Computed values

| formula | symmetry | case | functional | V/N [Å³/atom] | experimental value |
|---|---|---|---|---|---|
| MnFeGaAs | P21 | - | LDA | 12 | - |
| MnFeAlAs | P21 | -1% uniaxial deformation along [100] | PBEsol | 12 | - |
| GeZnSSe | P-6m2 | at 6 GPa | LDA | 21 | - |
| PtNi3Ge4 | R3 | - | MACE-MPA-0 (machine-learned potential) | 14 | - |
| InCu2Sb | P-6m2 | - | PBE | 19 | - |
| ordered PbS0.2Te0.8 | I4/mmm | biaxial ε∥ = -0.75%, (001) plane | PET-OMat-S (machine-learned potential) | 33 | - |
| Sr3HfZr2O9 | P4/mmm | - | CHGNet 0.3.0 (machine-learned potential) | 15 | - |
| LiFeAs | P4/nmm | +0.5% uniaxial strain along [001] | PET-OMat-S (machine-learned potential) | 15 | unstrained LiFeAs (P4/nmm): volume 14.94 Å³/atom (100 K, diffraction) |